Benchmark for RbSb2F7 (P21/c)

Volume. Calculations give 17.01 Å³/atom with r2SCAN+rVV10. In the lab it is 18.00 Å³/atom (diffraction).

Density. Calculations give 4.51 g/cm³ with r2SCAN+rVV10. Measurements give 4.328 g/cm³ (monoclinic).